Calculated properties

KH3F4 (R-3c, #167) / HSE06@PBE / calculated widest gap in the density of states around EF 9.621 eV / calculated ε(lowest unoccupied) − ε(highest occupied) 9.621 eV
chalcopyrite magnesium silicon arsenide (I-42d, #122), Te-for-As substitution, 1 in 16 / DFT-LDA / calculated widest gap in the density of states around EF 1.125 eV / calculated ε(lowest unoccupied) − ε(highest occupied) 0.000 eV [lab value: undoped MgSiAs2 (I-42d): band gap 1.83 eV]
BaAlSiH (P3m1, #156), Zn-for-Al substitution, under +0.5% of biaxial strain in the (0001) plane (on the ordered crystal's own axes), 1 in 9 / HSE06 hybrid DFT (remark: doubtful: the step to a band edge, which was taken from another method's bands, may not hold here) / calculated widest gap in the density of states around EF 0.500 eV / calculated ε(lowest unoccupied) − ε(highest occupied) 0.500 eV
SnGe3Si2N8 (Pm, #6) / HSE06@PBE / calculated widest gap in the density of states around EF 3.363 eV / calculated ε(lowest unoccupied) − ε(highest occupied) 3.363 eV
lutetium tantalate (LuTaO4) (P2/c, #13) / HSE06 hybrid DFT / calculated widest gap in the density of states around EF 5.933 eV / calculated ε(lowest unoccupied) − ε(highest occupied) 5.933 eV
ScSb3Se2Te4, neutral vacant Sb site (site 3 of 3) in a sheet, 20-atom cell / HSE06 hybrid DFT (remark: doubtful: the cell, or its vacuum, may be too small for this result) / calculated widest gap in the density of states around EF 0.988 eV / calculated ε(lowest unoccupied) − ε(highest occupied) 0.364 eV / net spin magnetic moment per cell 1 μ_B / maximum atom-resolved spin moment 0.407 μ_B
SrBaF4 (P4/mmm, #123), neutral Ba-on-Sr antisite, 24-atom cell / HSE06@PBE / calculated widest gap in the density of states around EF 8.603 eV / calculated ε(lowest unoccupied) − ε(highest occupied) 8.603 eV
Cd3HgZn2S6 (Cm, #8), Mg-for-Cd substitution (site 2 of 3), 1 in 9 / WC / calculated widest gap in the density of states around EF 1.136 eV / calculated ε(lowest unoccupied) − ε(highest occupied) 1.136 eV
CaZrTa2O8 (C2, #5) / WC / calculated widest gap in the density of states around EF 3.470 eV / calculated ε(lowest unoccupied) − ε(highest occupied) 3.470 eV
SnGe6Si3 (Cm, #8) / r2SCAN meta-GGA / calculated widest gap in the density of states around EF 0.471 eV / calculated ε(lowest unoccupied) − ε(highest occupied) 0.471 eV
Ba2TiPbO6 (P4mm, #99), Al-for-Ti substitution, 1 in 4 / GGA-PBEsol (remark: doubtful: the moment doesn't fit the electron count, so bands are partly filled on this k-mesh) / calculated widest gap in the density of states around EF 1.137 eV / calculated ε(lowest unoccupied) − ε(highest occupied) 0.000 eV
Cd4SSe2Te (P3m1) / HSEsol / calculated widest gap in the density of states around EF 0.729 eV / calculated ε(lowest unoccupied) − ε(highest occupied) 0.729 eV